Computed values

formula; space group; method; volume per atom [Å^3/atom]; observed
cadmium metasilicate (CdSiO3); C2/m, No. 12; DFT (PBE); 12.6; CdSiO3 (P21/c): volume = 12.62 Å³/atom (293 K, diffraction)
BaAl2B2O7; R32, No. 155; MACE-MPA-0 (machine-learned potential); 15.3; -
rutile-type silicon(IV) oxide; -; rigid-ion Morse (force field); 8.4; volume = 7.79 Å³/atom (diffraction)
Sn3Ge3SeS2Te3; Cm; MACE-MPA-0 (machine-learned potential); 27.8; -
SnSi2; P-1; GFN1-xTB (tight binding); 24.9; -
V2TaNbO8; Pmm2, No. 25; DFT (PBEsol); 17.7; -
Ni3Ga2Sn2; C2/m; DFT (PBE); 16.7; -
bcc elemental iron; -; EAM (force field); 11.8; volume = 11.64 Å³/atom (10 K, diffraction)
Sn3CdZnSe5; Cm, No. 8; DFT (PBE); 26.1; -
Te; C2; DFT (PBE); 35.0; Te (P3121): volume = 34.00 Å³/atom (diffraction)
ordered Hf0.5Zr0.5O2; I41/a, No. 88; DFT (PBE); 11.4; -
CoAgCu2; P-6m2, No. 187; EAM (force field); 13.3; -